formula, symmetry, functional, result, experiment
ThNaKF₆, P3̄, r2SCAN+rVV10, mass density 5.15 g/cm^3; energy above the convex hull of competing phases -4 meV atom⁻¹; E_coh 5.43 eV atom⁻¹, "density = 4.985 g/cm³ (single crystal, calculated from X-ray cell, X-ray diffraction)"
Ta₂HgO₆, P2₁/c, DFT-PBE, ΔHf -2.28 eV atom⁻¹, -
CsFeF3, C2/m, r2SCAN+rVV10, mass density 5.06 g/cm^3; energy above the convex hull of competing phases 34 meV atom⁻¹; E_coh 4.37 eV atom⁻¹, -
CdSiAs2, C222, DFT-HSE06, calculated minimum direct energy gap 1.15 eV, CdSiAs2 (I-42d): band gap = 1.55 eV
HoScS3, R32, r2SCAN+rVV10, ΔHf -2.28 eV atom⁻¹, -
Li₄SiO₄ (tetralithium silicate), I4̄2m, DFT-r2SCAN, ΔHf -2.50 eV atom⁻¹, "Li4SiO4 (P21/m): formation enthalpy = -552.5 kcal/mol (298 K, crystalline, from the elements)"
AgCs₂IBr₂, Pnma, HSEsol, ΔHf -1.40 eV atom⁻¹, -
MgBaRb₂Br₆, Fm3̄m, r2SCAN+rVV10, atomic volume 37.4 Å3/atom, -